DFT (r2SCAN) run on AsLiMgPd (P4/nmm), no spin finished: volume = 15.7 Å³/atom
DFT (PBE) run on GeIrTe (P21/c) finished: volume = 20.7 Å³/atom
rev-vdW-DF2 run on half-Heusler HfRhSb finished: volume = 20.5 Å³/atom
r2SCAN+rVV10 run on Ba3Mg3Sb4 (I-43d) finished: volume = 31.9 Å³/atom
r2SCAN+rVV10 run on FeNbTe₂ (P3m1) finished: volume = 24.5 Å³/atom; vs observed: FeNbTe2 (Pmna): volume 22.38 Å³/atom (diffraction)
hybrid DFT (HSE06) run on CaHfO₈P₂ (C2/m) finished: volume = 13.3 Å³/atom
r2SCAN+rVV10 run on BrH₂O₂Sc (Pcca) finished: volume = 14.1 Å³/atom
DFT (PBE) run on MnNbO₆W (P4₂nm) finished: volume = 11.4 Å³/atom
DFT (r2SCAN) run on CaGeN₂ (I4̄2d) finished: volume = 13.1 Å³/atom
DFT (r2SCAN) run on CoIrTi₂ (Fm3̄m), no spin finished: volume = 14.0 Å³/atom
DFT (PBE) run on N₃Nb₂ (Pnma) finished: volume = 10.1 Å³/atom
DFT (r2SCAN) run on CrB4 (P42/mnm) finished: volume = 6.9 Å³/atom; vs observed: CrB4 (Immm): volume 7.45 Å³/atom (diffraction)
r2SCAN+rVV10 run on Br₂La₂Te (P3̄m1) finished: volume = 34.2 Å³/atom
hybrid DFT (HSE06) run on BeO₃Si (Ibca) finished: volume = 10.8 Å³/atom
DFT (r2SCAN) run on B₄Ta₂V₃ (P6̄m2) finished: volume = 10.5 Å³/atom
DFT (r2SCAN) run on C₂Li₂O₄ (P2₁/c) finished: volume = 9.3 Å³/atom